Simulation summary

AlRbSbH (#156)
functional: r2SCAN
E_f: -0.47 eV/atom

AlAg2BSe4 (#82)
functional: r2SCAN+D3(BJ)
remark: doubtful: it includes the strain energy of another functional's geometry
E_f: -0.41 eV/atom

ordered Mg0.2Hg0.8S0.2Te0.8 (#44)
functional: PET-MAD-S 1.6 (machine-learned potential)
E_f: -0.42 eV/atom

HgSn2Pb2Te5 (#8)
functional: PBEsol
E_f: -0.27 eV/atom

Al2Mg6Sr (#123)
functional: vdW-DF-cx
E_f: -0.10 eV/atom

Hf3TiC2Si2 (P3m1)
functional: r2SCAN
E_f: -0.86 eV/atom

Pt2HfSe5Te (#8)
functional: HSE06+D3(BJ)
E_f: -0.70 eV/atom

AuMoHf2 (#225)
functional: r2SCAN
E_f: -0.29 eV/atom

BaN2 (#15)
functional: LDA
remark: doubtful: it includes the strain energy of another functional's geometry
E_f: -0.84 eV/atom
observed: formation enthalpy = -41 kcal/mol (298 K)

Mg3Sc (#194)
functional: PBEsol
E_f: -0.03 eV/atom

AlInO3 (#148)
functional: LDA
E_f: -2.63 eV/atom

Ga2Cd2Sr (#139)
functional: HSE06
remark: doubtful: it includes the strain energy of another functional's geometry
E_f: -0.35 eV/atom

Tl3La3Se2STe3 (#8)
functional: r2SCAN
E_f: -1.52 eV/atom

B20 SnRh
functional: PBEsol
E_f: -0.50 eV/atom

LiScS2 (#166)
functional: r2SCAN
E_f: -1.85 eV/atom

ordered InP0.4Sb0.6 (#44)
functional: PBEsol
E_f: -0.10 eV/atom

Sn2NiAgPd (#156)
functional: HSE06
E_f: -0.30 eV/atom

InBiSb2S6 (#160)
functional: r2SCAN+D3(BJ)
E_f: -0.48 eV/atom

Zn2BeMnO4 (#121)
functional: HSE06
E_f: -1.91 eV/atom

ordered Ga2Se0.5S0.5Te2 (#1)
functional: r2SCAN
E_f: -0.51 eV/atom

TlPS2TeSe (P1)
functional: r2SCAN
E_f: -0.18 eV/atom

ordered AgSn0.5Ge0.5As (#1)
functional: PBEsol
E_f: 0.13 eV/atom

TeSbI (#156)
functional: rVV10
E_f: -0.42 eV/atom
observed: TeSbI (C2/m): formation enthalpy = -55.9 kJ/mol, or -0.193 eV per atom (at 298 K, by electromotive force measurements)

Ti3Si (Cmcm)
functional: PBEsol
E_f: -0.52 eV/atom

PtRb2S2 (#71)
functional: optB86b-vdW
remark: doubtful: it includes the strain energy of another functional's geometry
E_f: -1.06 eV/atom

Al2Ga2In3As7 (#119)
functional: r2SCAN
E_f: -0.46 eV/atom

Lu3LaN2Se2F2 (#8)
functional: r2SCAN+SOC
E_f: -2.58 eV/atom

ordered Cd0.25Hg0.25Zn0.5Te (#160)
functional: LDA
E_f: -0.30 eV/atom

Ba2MgRh (R3m)
functional: MACE-MPA-0 (machine-learned potential)
E_f: -0.21 eV/atom

Ni3Pt6NbSc2 (#12)
functional: PBEsol
E_f: -0.82 eV/atom

Ga6P2As3Sb (#115)
functional: HSE06
E_f: -0.42 eV/atom

ordered Zr2Fe2Al0.5Ga0.5 (#12)
functional: PBEsol
E_f: -0.38 eV/atom